Computed values

Cs3LaI4Br2 (space group P-4)
functional: DFT-r2SCAN
volume: 47.5 Å³/atom

YAlBr6 (space group R3)
functional: DFT-r2SCAN
volume: 32.5 Å³/atom

ZrO2 (space group P21/m)
functional: DFT-r2SCAN
calculated least direct gap: 4.79 eV
lab value: ZrO2 (monoclinic, P21/c): smallest direct gap = 5.3 eV (electron energy loss spectroscopy)

Ca2SbO3(OH)3 (space group Pmn21)
functional: DFT-r2SCAN
volume: 10.7 Å³/atom

NaGeI3 (space group P1)
functional: r2SCAN+rVV10
density: 4.39 g/cm³
energy above competing phases: 42 meV/atom
cohesive energy: 2.64 eV/atom

AsSeI (space group P212121)
functional: r2SCAN+rVV10
volume: 29.9 Å³/atom
lab value: AsSeI (P21/c): volume = 30.09 Å³/atom (diffraction)

Li2SnTeO6 (space group Pnn2)
functional: DFT-r2SCAN
formation energy: -1.75 eV/atom

TlCuO2 (space group Cmcm)
functional: DFT-HSE06
calculated band gap: 1.54 eV

LaPdO2 (space group P4/mmm)
functional: DFT-r2SCAN
volume: 14.3 Å³/atom

CaIn2Te (space group I4/mmm)
functional: r2SCAN+rVV10, from the optical spectrum
plasma energy of the free electrons: 5.96 eV

Cs2CdPb4 (space group Imm2)
functional: DFT-r2SCAN
electronic permittivity: 9.04

ZnBe4S5 (space group Imm2), temperature: 300, bands: hse06, carriers: holes, doping: 19
functional: phonons at Γ and the response to a field (r2SCAN)
static permittivity, as AMSET was given it: 7.5
polar phonon's effective energy: 62 meV

SrPb2AuO6 (space group Cmmm)
functional: r2SCAN, from the Fermi surface
mean plasma frequency: 2.27 eV

SnC2SbH7 (space group R3m)
functional: r2SCAN+rVV10
calculated least direct gap: 1.72 eV

BaBC3N3 (space group R-3c), gap: HSE06, wavelength: 589, thickness: 500
functional: r2SCAN with independent particles and HSE06's gap
electronic permittivity by independent particles: 4.23

Y2Os (space group I4/mmm)
functional: DFT-PBEsol
phonon-limited resistivity at 300 K along the best direction: 8.96 μΩ cm
ratio of the highest to the lowest resistivity by direction: 1.31
resistivity at 300 K of a square wire 8 nm wide: 25.9 μΩ cm

chalcopyrite AgGaTe2, gap: HSE06, wavelength: 589, thickness: 500
functional: r2SCAN+rVV10
calculated Kane energy of the transition across the least direct gap: 3.41 eV

Cs3CuPdS4 (space group Cmc21)
functional: r2SCANh
magnetic moment: 0.00 μB/atom

Tl4SrI6 (space group P4/mnc)
functional: r2SCAN+rVV10
volume: 39.0 Å³/atom

K8Li5Be7AlF30 (space group Pmm2)
functional: r2SCAN+rVV10
volume: 15.5 Å³/atom

Cs3ReN3 (space group C2/m)
functional: DFT-HSE06
calculated least direct gap: 2.06 eV

LiAl2Se3I (space group Cm)
functional: r2SCAN+rVV10
volume: 26.1 Å³/atom

Cs2Sn2O3 (space group I4/mmm)
functional: G0W0 with spin-orbit coupling
calculated band gap: 3.26 eV

KAlH4 (space group P3)
functional: DFT-r2SCAN
volume: 17.4 Å³/atom
lab value: KAlH4 (I41/a): volume = 15.62 Å³/atom (diffraction)